First-principles data

r2SCAN run on Ga₂Al₄O₉ [C2/m, monoclinic] finished: ΔH_f = -2.9 eV atom⁻¹
r2SCAN run on Cr₃GaC₂ [P6₃/mmc, hexagonal], no spin finished: ΔH_f = 0.1 eV atom⁻¹
r2SCAN run on Ba₃CrO₆ [Cmc2₁, orthorhombic] finished: ΔH_f = -2.6 eV atom⁻¹
r2SCAN+rVV10 run on MgTe2O5 [Pbcn] finished: ΔH_f = -1.7 eV atom⁻¹
PBEsol run on C15 YIr₂ [Fd3̄m, cubic] finished: ΔH_f = -0.8 eV atom⁻¹; vs measured: formation enthalpy = -178 kJ/mol (give or take 0.029, by direct-synthesis calorimetry)
r2SCAN run on Fe₃Co₄ [I4/mmm, tetragonal] finished: ΔH_f = -0.2 eV atom⁻¹
r2SCAN run on HfZr₂N₄ [Pnma, orthorhombic] finished: ΔH_f = -1.8 eV atom⁻¹
r2SCAN run on Rh₄Pt₅ [I4/mmm, tetragonal] finished: ΔH_f = 0.0 eV atom⁻¹